GGA-PBEsol run on yavapaiite-type BaGeP2O8 [C2/m] finished: E_form = -2.46 eV per atom
GGA-PBE run on V2TaNbSi4 [Pmm2, #25] (remark: doubtful: it includes the strain energy of another functional's geometry) finished: E_form = -0.29 eV per atom
PBE+U run on CrMnCsF6 [Imma, #74] finished: E_form = -3.10 eV per atom
LAK run on TaMn2 [P63/mmc] (remark: doubtful: it includes the strain energy of another functional's geometry) finished: E_form = 0.32 eV per atom [measured: formation enthalpy = -43 kJ/mol (give or take 0.026, by direct synthesis calorimetry)]
GGA-PBEsol run on V3TiO8 [P2/m, #10] finished: E_form = -2.62 eV per atom
r²SCAN run on NiFeSi4 [P4/mmm, #123] finished: E_form = -0.29 eV per atom
MACE-MPA-0 (machine-learned potential) run on Hg4CdSeTe4 [R-3m, #166] finished: E_form = -0.09 eV per atom
DFT-LDA run on Li2AuBi [Fm-3m] finished: E_form = -0.47 eV per atom
GGA-PBE run on Co5Ir [Amm2, #38] finished: E_form = 0.02 eV per atom
GGA-PBEsol run on AlGa5N5Sb [P3m1, #156] finished: E_form = -0.55 eV per atom
GGA-PBE run on Ga2AlIn3N6 [P31m, #157] finished: E_form = -0.27 eV per atom
SevenNet-0 (machine-learned potential) run on SnO2 [P42/nmc] finished: E_form = -1.54 eV per atom [measured: SnO2 (tetragonal, P42/mnm): formation enthalpy = -2.006 eV/atom (298 K)]
DFT-LDA run on TiBrCl [P4/nmm, #129] finished: E_form = -1.27 eV per atom
GGA-PBEsol run on Ta2LiAgO6 [R3, #146] finished: E_form = -2.40 eV per atom
vdW-DF-cx run on ordered SnS0.25Se0.75 [Pm, #6] finished: E_form = -0.57 eV per atom
GGA-PBEsol run on CaZn2PSb [Pmmm] finished: E_form = -0.38 eV per atom